Calculated properties

a Pourbaix diagram (r²SCAN+U, with tabulated energies of ions and oxides) gives iron(III) oxide (P-3m1) (pH: 7) an aqueous decomposition free energy ΔG_pbx at 1.23 V and pH 7 of 0.00 eV/atom, a dissolved plus gaseous atom fraction on an O- and H-free basis (pH = 7, E = 1.23 V) of 0.0 % and a volume of oxygen-bearing solid decomposition products relative to the original volume at 1.23 V and pH 7 of 0.0.
a Pourbaix diagram (r²SCAN+rVV10, with tabulated energies of ions and oxides) gives Hf3Te2S2Br4 (P2/m) (pH: 7) an aqueous decomposition free energy ΔG_pbx at 1.23 V and pH 7 of 3.63 eV/atom, a dissolved plus gaseous atom fraction on an O- and H-free basis (pH = 7, E = 1.23 V) of 73 % and a volume of oxygen-bearing solid decomposition products relative to the original volume at 1.23 V and pH 7 of 0.3.
a Pourbaix diagram (r²SCAN, with tabulated energies of ions and oxides) gives Ba3Nb4O12 (P4/mmm) (pH: 7) an aqueous decomposition free energy ΔG_pbx at 1.23 V and pH 7 of 0.25 eV/atom, a dissolved plus gaseous atom fraction on an O- and H-free basis (pH = 7, E = 1.23 V) of 43 % and a volume of oxygen-bearing solid decomposition products relative to the original volume at 1.23 V and pH 7 of 0.6.
a Pourbaix diagram (r²SCAN, with tabulated energies of ions and oxides) gives Ba4Cd3O4S3 (P63mc) (pH: 7) an aqueous decomposition free energy ΔG_pbx at 1.23 V and pH 7 of 2.23 eV/atom, a dissolved plus gaseous atom fraction on an O- and H-free basis (pH = 7, E = 1.23 V) of 100 % and a volume of oxygen-bearing solid decomposition products relative to the original volume at 1.23 V and pH 7 of 0.0.
a Pourbaix diagram (r²SCAN+U, with tabulated energies of ions and oxides) predicts that Ba3CoO5 (I4/mcm) (pH: 7) has an aqueous decomposition free energy ΔG_pbx at 1.23 V and pH 7 of 0.65 eV/atom, a dissolved plus gaseous atom fraction on an O- and H-free basis (pH = 7, E = 1.23 V) of 75 % and a volume of oxygen-bearing solid decomposition products relative to the original volume at 1.23 V and pH 7 of 0.2.
a Pourbaix diagram (r²SCAN, with tabulated energies of ions and oxides) predicts that Ni2BeSi2 (P-3m1) (pH: 7) has an aqueous decomposition free energy ΔG_pbx at 1.23 V and pH 7 of 5.32 eV/atom, a dissolved plus gaseous atom fraction on an O- and H-free basis (pH = 7, E = 1.23 V) of 70 % and a volume of oxygen-bearing solid decomposition products relative to the original volume at 1.23 V and pH 7 of 0.7.
a Pourbaix diagram (r²SCAN+rVV10, with tabulated energies of ions and oxides) gives Co3Mn2O6(OH)4 (Cm) (pH: 7) an aqueous decomposition free energy ΔG_pbx at 1.23 V and pH 7 of 0.00 eV/atom, a dissolved plus gaseous atom fraction on an O- and H-free basis (pH = 7, E = 1.23 V) of 0.0 % and a volume of oxygen-bearing solid decomposition products relative to the original volume at 1.23 V and pH 7 of 0.0.
a Pourbaix diagram (r²SCAN, with tabulated energies of ions and oxides) gives NaBaTa2O6 (Fm-3m) (pH: 7) an aqueous decomposition free energy ΔG_pbx at 1.23 V and pH 7 of 0.32 eV/atom, a dissolved plus gaseous atom fraction on an O- and H-free basis (pH = 7, E = 1.23 V) of 50 % and a volume of oxygen-bearing solid decomposition products relative to the original volume at 1.23 V and pH 7 of 0.6.
a Pourbaix diagram (r²SCAN, with tabulated energies of ions and oxides) predicts that CaPu2O6 (C2/c) (pH: 7) has an aqueous decomposition free energy ΔG_pbx at 1.23 V and pH 7 of 0.08 eV/atom, a dissolved plus gaseous atom fraction on an O- and H-free basis (pH = 7, E = 1.23 V) of 33 % and a volume of oxygen-bearing solid decomposition products relative to the original volume at 1.23 V and pH 7 of 0.7.
a Pourbaix diagram (r²SCAN, with tabulated energies of ions and oxides) gives Ca2Ti5O12 (P-1) (pH: 7) an aqueous decomposition free energy ΔG_pbx at 1.23 V and pH 7 of 0.13 eV/atom, a dissolved plus gaseous atom fraction on an O- and H-free basis (pH = 7, E = 1.23 V) of 29 % and a volume of oxygen-bearing solid decomposition products relative to the original volume at 1.23 V and pH 7 of 0.8.
a Pourbaix diagram (r²SCAN, with tabulated energies of ions and oxides) predicts that Cs2Ta4O11 (P3m1) (pH: 7) has an aqueous decomposition free energy ΔG_pbx at 1.23 V and pH 7 of 0.13 eV/atom, a dissolved plus gaseous atom fraction on an O- and H-free basis (pH = 7, E = 1.23 V) of 33 % and a volume of oxygen-bearing solid decomposition products relative to the original volume at 1.23 V and pH 7 of 0.7.
a Pourbaix diagram (r²SCAN, with tabulated energies of ions and oxides) gives Cs2KOsO6 (Fmm2) (pH: 7) an aqueous decomposition free energy ΔG_pbx at 1.23 V and pH 7 of 0.38 eV/atom, a dissolved plus gaseous atom fraction on an O- and H-free basis (pH = 7, E = 1.23 V) of 100 % and a volume of oxygen-bearing solid decomposition products relative to the original volume at 1.23 V and pH 7 of 0.0.
a Pourbaix diagram (r²SCAN, with tabulated energies of ions and oxides) gives WC-type vanadium mononitride (P-6m2) (pH: 7) an aqueous decomposition free energy ΔG_pbx at 1.23 V and pH 7 of 3.30 eV/atom, a dissolved plus gaseous atom fraction on an O- and H-free basis (pH = 7, E = 1.23 V) of 100 % and a volume of oxygen-bearing solid decomposition products relative to the original volume at 1.23 V and pH 7 of 0.0.
a Pourbaix diagram (r²SCAN, with tabulated energies of ions and oxides) gives Na2RhO3 (C2/m) (pH: 7) an aqueous decomposition free energy ΔG_pbx at 1.23 V and pH 7 of 0.39 eV/atom, a dissolved plus gaseous atom fraction on an O- and H-free basis (pH = 7, E = 1.23 V) of 67 % and a volume of oxygen-bearing solid decomposition products relative to the original volume at 1.23 V and pH 7 of 0.5.
a Pourbaix diagram (r²SCAN+U, with tabulated energies of ions and oxides) gives Sr2CoO4 (Ama2) (pH: 7) an aqueous decomposition free energy ΔG_pbx at 1.23 V and pH 7 of 0.54 eV/atom, a dissolved plus gaseous atom fraction on an O- and H-free basis (pH = 7, E = 1.23 V) of 67 % and a volume of oxygen-bearing solid decomposition products relative to the original volume at 1.23 V and pH 7 of 0.3.
a Pourbaix diagram (r²SCAN, with tabulated energies of ions and oxides) predicts that Co6Ga5Ge3 (R3m) (pH: 7) has an aqueous decomposition free energy ΔG_pbx at 1.23 V and pH 7 of 4.08 eV/atom, a dissolved plus gaseous atom fraction on an O- and H-free basis (pH = 7, E = 1.23 V) of 21 % and a volume of oxygen-bearing solid decomposition products relative to the original volume at 1.23 V and pH 7 of 1.8.
a Pourbaix diagram (r²SCAN, with tabulated energies of ions and oxides) predicts that LaNbO4 (I41/a) (pH: 7) has an aqueous decomposition free energy ΔG_pbx at 1.23 V and pH 7 of 0.00 eV/atom, a dissolved plus gaseous atom fraction on an O- and H-free basis (pH = 7, E = 1.23 V) of 0.0 % and a volume of oxygen-bearing solid decomposition products relative to the original volume at 1.23 V and pH 7 of 0.0.
a Pourbaix diagram (r²SCAN, with tabulated energies of ions and oxides) gives Cu5Ni2O7 (P-1) (pH: 7) an aqueous decomposition free energy ΔG_pbx at 1.23 V and pH 7 of 0.08 eV/atom, a dissolved plus gaseous atom fraction on an O- and H-free basis (pH = 7, E = 1.23 V) of 29 % and a volume of oxygen-bearing solid decomposition products relative to the original volume at 1.23 V and pH 7 of 0.8.
a Pourbaix diagram (r²SCAN, with tabulated energies of ions and oxides) predicts that BiFeO3 (Cm) (pH: 7) has an aqueous decomposition free energy ΔG_pbx at 1.23 V and pH 7 of 0.01 eV/atom, a dissolved plus gaseous atom fraction on an O- and H-free basis (pH = 7, E = 1.23 V) of 0.0 % and a volume of oxygen-bearing solid decomposition products relative to the original volume at 1.23 V and pH 7 of 1.0.
a Pourbaix diagram (r²SCAN+U, with tabulated energies of ions and oxides) gives spinel cobalt ferrite (pH: 7) an aqueous decomposition free energy ΔG_pbx at 1.23 V and pH 7 of 0.06 eV/atom, a dissolved plus gaseous atom fraction on an O- and H-free basis (pH = 7, E = 1.23 V) of 0.0 % and a volume of oxygen-bearing solid decomposition products relative to the original volume at 1.23 V and pH 7 of 1.1.
a Pourbaix diagram (r²SCAN, with tabulated energies of ions and oxides) gives Ba2HfZrO6 (P4/mmm) (pH: 7) an aqueous decomposition free energy ΔG_pbx at 1.23 V and pH 7 of 0.22 eV/atom, a dissolved plus gaseous atom fraction on an O- and H-free basis (pH = 7, E = 1.23 V) of 50 % and a volume of oxygen-bearing solid decomposition products relative to the original volume at 1.23 V and pH 7 of 0.5.
a Pourbaix diagram (r²SCAN, with tabulated energies of ions and oxides) predicts that Er2NiSb2 (R3m) (pH: 7) has an aqueous decomposition free energy ΔG_pbx at 1.23 V and pH 7 of 5.28 eV/atom, a dissolved plus gaseous atom fraction on an O- and H-free basis (pH = 7, E = 1.23 V) of 20 % and a volume of oxygen-bearing solid decomposition products relative to the original volume at 1.23 V and pH 7 of 1.2.
a Pourbaix diagram (r²SCAN, with tabulated energies of ions and oxides) gives Co3Ni2Be4P (P4/nmm) (pH: 7) an aqueous decomposition free energy ΔG_pbx at 1.23 V and pH 7 of 4.23 eV/atom, a dissolved plus gaseous atom fraction on an O- and H-free basis (pH = 7, E = 1.23 V) of 20 % and a volume of oxygen-bearing solid decomposition products relative to the original volume at 1.23 V and pH 7 of 2.6.
a Pourbaix diagram (r²SCAN+rVV10, with tabulated energies of ions and oxides) gives LaBi2O4Cl (P4/mmm) (pH: 7) an aqueous decomposition free energy ΔG_pbx at 1.23 V and pH 7 of 0.05 eV/atom, a dissolved plus gaseous atom fraction on an O- and H-free basis (pH = 7, E = 1.23 V) of 50 % and a volume of oxygen-bearing solid decomposition products relative to the original volume at 1.23 V and pH 7 of 0.6.